SnCdHgZnS4 [Pm, no. 6]; BEEF-vdW; calculated bandgap energy: 1.5 eV
Mo2Si [I4/mcm, no. 140]; PBEsol; calculated bandgap energy: 0.0 eV
In3PAs2 [I4/mmm, no. 139]; LDA; calculated bandgap energy: 0.0 eV; vs measured: In3PAs2 (alloy, F-43m): band gap = 0.7 eV (0 K, transmission edge and photoluminescence)
V2Pd [P4/nmm, no. 129], at a pressure of 2 GPa; HSE06; calculated bandgap energy: 0.0 eV
CaRhCu4 [F-43m, no. 216]; HSE06; calculated bandgap energy: 0.0 eV
Pb4MgS3Se2 [I4mm]; DD-r2SCANH; calculated bandgap energy: 1.3 eV
NaSrAs [F-43m, no. 216]; PBEsol; calculated bandgap energy: 1.3 eV
AuIn3Sb2Te2 [P-4m2], on the lattice of AgIn3Sb2Te2; optB86b-vdW; calculated bandgap energy: 0.0 eV
BaPdO3 [P63/mmc, no. 194]; PBEsol; calculated bandgap energy: 1.4 eV
AlBN2 [R3m], +0.8% uniaxial strain along [0001]; HSE06; calculated bandgap energy: 4.5 eV
ordered Sn0.25Ge0.75Pb2 [P3m1, no. 156]; rSCAN; calculated bandgap energy: 0.0 eV
BaSrAgBi [F-43m, no. 216], +4.5% biaxial strain parallel to (111), zero out-of-plane strain; HSE06; calculated bandgap energy: 0.3 eV
Ti3S [Cmcm, no. 63]; r2SCAN; calculated bandgap energy: 0.0 eV; vs measured: Ti3S (phase not stated): band gap = 0 eV (metallic, no gap)
CsMgSbBr6 [P312]; r2SCAN; calculated bandgap energy: 3.4 eV
ordered Cd0.75Zn0.25Se0.25Te0.75 [R3m, no. 160]; LDA; calculated bandgap energy: 0.3 eV
Nb5V [Cmmm, no. 65]; HSE06; calculated bandgap energy: 0.0 eV
Ba2SrCa3Mg6 [C2/m]; HISS+SOC; calculated bandgap energy: 0.0 eV
IrAlS [Pmn21], on the lattice of IrGaS; r2SCAN; calculated bandgap energy: 0.8 eV
ZrIrAuZn [I-4m2, no. 119]; HSE06; calculated bandgap energy: 0.0 eV
HfMnGa [I4mm, no. 107]; PBEsol; calculated bandgap energy: 0.0 eV
RuNi3Si8 [Pm-3m, no. 221], biaxially strained by +0.8% in the (001) plane; HSE06; calculated bandgap energy: 0.0 eV
Na3BiS4 [I-42m, no. 121]; evGW@r2SCAN; calculated bandgap energy: 3.8 eV
Fr2PI5 [I4mm, no. 107]; HSE06; calculated bandgap energy: 2.6 eV
Mg3Ru [P63/mmc]; HSE03; calculated bandgap energy: 0.0 eV